With HSE06 hybrid DFT, we obtain for GaGe₄As (P3m1) a theoretical least direct gap of 0.98 eV.
Calculations on Na₅Sc₃Se₄ (P-3m1) with r2SCAN meta-GGA yield a shear modulus of 10 GPa and a Young's modulus of 25 GPa.
With r2SCAN meta-GGA, we obtain for HoNb3O6 (Cm) (no spin) a volume of 12.8 Å³/atom.
Calculations on SiSeS (P3₂21) (gap: own, wavelength: 193, period: 100, width: 30, height: 150) with Meep, on r²SCAN with the gap of VASP's r²SCAN yield a wire-grid extinction ratio at 193 nm of 40.8 dB and a wire-grid transmittance at 193 nm of 28 %.
Calculations on 1T'-molybdenum(IV) telluride with vdW-DF-cx yield a volume of 24.9 Å³/atom. In experiments on MoTe2 (P63/mmc), the volume is 24.96 Å³/atom (diffraction).
With r²SCAN+rVV10, we obtain for Li₂Zr₂N₃ (R-3m) a least plasma energy over polarisations of 0.95 eV, a ratio of the second-greatest to the greatest of the three principal plasma energies of 1, a share of sunlight that a flat surface absorbs of 57 %, a transmittance of daylight through a film 10 nm thick of 41 %, a plasmonic quality −ε1/ε2 at 1064 nm of 0.34 and a reflectance at 1064 nm of 69 %.
With r2SCAN meta-GGA, we obtain for Ca₂ScNbO₆ (R3) a density of 4.18 g/cm³, an energy above competing phases of 19 meV/atom and a cohesive energy of 6.57 eV/atom.
With r²SCAN's bands fitted to HSE06's (with spin-orbit coupling), we obtain for BaMgHgSb₂ (Pnma) (temperature: 600, bands: hse06, carriers: electrons, doping: 19) a band gap of the bands used, in HSE06 with spin-orbit coupling of 0.39 eV.
Calculations on AuGa (Pnma) with r²SCAN+rVV10 yield a shear modulus of 30 GPa and a Young's modulus of 81 GPa.
Calculations on TaV₂O₆ (P4₂/mnm) with r²SCAN+U yield a volume of 10.6 Å³/atom.
With r2SCAN meta-GGA, we obtain for HfReB4 (Pbam) a theoretical band gap of 0.00 eV.
Calculations on iron thiogermanate (I-42m) with HSE06 hybrid DFT yield a theoretical band gap of 2.57 eV. Measurements on Fe2GeS4 (Pnma) find a band gap of 1.36 eV (direct).
With r2SCAN meta-GGA, we obtain for PdF2-type nickelous fluoride (Pa-3) (temperature: 300) (remark: without scattering by spins) a lattice thermal conductivity in its best direction at 300 K by the Boltzmann equation in r2SCAN of 12.81 W/(m K), a mean lattice thermal conductivity with one isotope of each element at 300 K by the Boltzmann equation in r2SCAN of 13.02 W/(m K), a lattice thermal conductivity along a at 300 K by the Boltzmann equation in r2SCAN of 12.81 W/(m K), a lattice thermal conductivity along b at 300 K by the Boltzmann equation in r2SCAN of 12.81 W/(m K) and a lattice thermal conductivity along c at 300 K by the Boltzmann equation in r2SCAN of 12.81 W/(m K).
Calculations on TlTaO₃ (R-3) with HSE06 hybrid DFT yield a formation energy of -2.33 eV/atom.
With r²SCAN+rVV10, we obtain for CdInSeI (R3m) a theoretical least direct gap of 1.40 eV.
With r²SCAN+rVV10, we obtain for LiNi₂Al (Fm-3m) a largest atomic moment of 0.19 μB, a magnetisation of 0.08 T, a size of the spin polarisation at Fermi level of 40 % and a lead of parallel spins over the best other order of 5 meV per magnetic atom.
Calculations on La₂CrO₆ (C2/c) (temperature: 600) with Boltzmann equation in PET-OMat, on a structure that the potential relaxed and DFT didn't yield a mean width of the phonons, as a share of their frequency, at 600 K by the Boltzmann equation in a learned potential of 9.05 %.
With HSE06, on the structure from r²SCAN+U, we obtain for MnTiSiO₅ (C2/c) an electronic permittivity of 4.08.
Calculations on CaCoO₃ (Pnma) with r2SCAN meta-GGA yield a shear modulus of 91 GPa and a Young's modulus of 236 GPa.
Calculations on CsNi₂CoO₆ (P-31m) (temperature: 300) with r²SCAN+U+rVV10 yield a lattice thermal conductivity in its best direction at 300 K by the Boltzmann equation in r2SCAN+U of 68.16 W/(m K), a mean lattice thermal conductivity with one isotope of each element at 300 K by the Boltzmann equation in r2SCAN+U of 51.82 W/(m K), a share of the heat-carrying phonons' scattering that is by four-phonon collisions at 300 K by the Boltzmann equation in r2SCAN+U of 7.0 %, a free path beyond which half of the heat is carried at 300 K by the Boltzmann equation in r2SCAN+U of 60.5 nm, a lattice thermal conductivity along a at 300 K by the Boltzmann equation in r2SCAN+U of 68.16 W/(m K) and a lattice thermal conductivity along b at 300 K by the Boltzmann equation in r2SCAN+U of 68.16 W/(m K).
With r2SCAN meta-GGA, we obtain for Sc3Mg2AlB12 (P6/mmm) a formation energy of -0.52 eV/atom.
Calculations on Ca₂P (R-3m) with r²SCAN, for the best-conducting or the mean polarisation (remark: above a zero of ε1 at 0.72 eV that is too damped to count) yield an energy of the lowest plasmon for the best-conducting or the mean polarisation of 10.73 eV.
With r2SCAN meta-GGA, we obtain for MgNi₃O₆ (Cmmm) a formation energy of -1.39 eV/atom.
Calculations on a (010)-oriented NdMgSb₂ surface (Pbcm) with r²SCAN+rVV10 yield a work function of 4.08 eV.
Calculations on a (0001)-oriented FeAl₃N₄ surface (P6₃mc) with DFT (PBEsol) (remark: may be polar) yield a surface energy of 1.98 J/m2.
With r2SCAN meta-GGA, we obtain for NiRh₂ZrO₆ (R3) a volume of 11.0 Å³/atom.
Calculations on Ba₈AgP₅ (P222₁) with Slack's formula on r²SCAN+rVV10's elastic constants yield a lattice thermal conductivity at 300 K by Slack's formula of 1.2 W/(m K).
Calculations on a (001)-oriented Mg₈GeSb surface (Pmmm) with r²SCAN+rVV10 yield a surface energy of 0.71 J/m2.
With r²SCAN+rVV10, we obtain for PbTe₂ (Pa-3) a volume of 37.8 Å³/atom.
Calculations on MgMnB₂O₅ (P-1) with r²SCAN+U yield a largest atomic moment of 4.14 μB, a magnetisation of 0.00 T and a lead of parallel spins over the best other order of -14 meV per magnetic atom.
Calculations on NbVO₅ (Pnma) with HSE06 hybrid DFT yield a theoretical least direct gap of 3.31 eV.
With r²SCAN with the gap of HSE06, with independent particles, we obtain for CaMgCd₂Te₄ (Pmn2₁) a film's extinction coefficient k at 248 nm of 1.65 and a film's refractive index n at 248 nm of 2.67.